Simulation summary

According to PBE, Ag2InGe (Fm-3m) (on the lattice of Ni2InGe) has a density of states within about 0.2 eV of the Fermi level of 0.467 states/eV per atom and a mean Fermi velocity of 8.363 10⁵ m/s. According to PBEsol, Au2Sb (P4/nmm) has a density of states within about 0.2 eV of the Fermi level of 0.443 states/eV per atom. According to LDA, intermetallic CoPt₂NiAl₄ (I4mm) has a density of states within about 0.2 eV of the Fermi level of 0.509 states/eV per atom and a largest spin moment on one atom of 0.000 μB. According to PBEsol, Co3Ni4Cu (P3m1) (-3% biaxial strain in the (10-10) plane, other dimensions held) has a density of states within about 0.2 eV of the Fermi level of 1.071 states/eV per atom, a spin polarisation near the Fermi level of -70.41 %, a largest spin moment on one atom of 1.622 μB, an energy relative to the unstrained cell of 33.74 meV/atom and a mean in-plane stress, positive in tension of -18.43 GPa. Experiment gives Mn2AlB2 (Cmmm) an ordered moment of 0.71 μB (for Mn, 1.6 K, neutron powder diffraction). According to WC, Mn2AlB2 MAB phase (Cmmm) has a density of states within about 0.2 eV of the Fermi level of 0.523 states/eV per atom, a spin polarisation near the Fermi level of 20.70 % and a largest spin moment on one atom of 0.361 μB. According to r2SCAN, Pd₄SiGe₃ (Pm) (pressurized to 20 GPa) has a density of states within about 0.2 eV of the Fermi level of 0.225 states/eV per atom. At the r2SCAN+rVV10 level, TiSeTe (P-6m2) shows a density of states within about 0.2 eV of the Fermi level of 0.422 states/eV per atom. At the PBE+D3 level, La₆ZnSnC₂ (lanthanum zinc tin carbide) (P4/mmm) shows a density of states within about 0.2 eV of the Fermi level of 0.879 states/eV per atom. According to PBE+D3(BJ), Sn₂SSe₂Te (P3m1) has a density of states within about 0.2 eV of the Fermi level of 0.221 states/eV per atom. According to PBE, intermetallic RuNiAl₄ (R3̄m) (constrained to the RuNiSi₄ lattice) has a density of states within about 0.2 eV of the Fermi level of 0.513 states/eV per atom. According to PBEsol, ZrW₃Si₄ (zirconium tungsten silicide) (Pmm2) (under +3% shear between [001] and [010]) has a density of states within about 0.2 eV of the Fermi level of 0.426 states/eV per atom, an energy relative to the unstrained cell of 5.976 meV/atom and a shear stress of 4.203 GPa. According to PBE+D3(BJ), In2AlAsSb2 (P3m1) has a density of states within about 0.2 eV of the Fermi level of 0.044 states/eV per atom.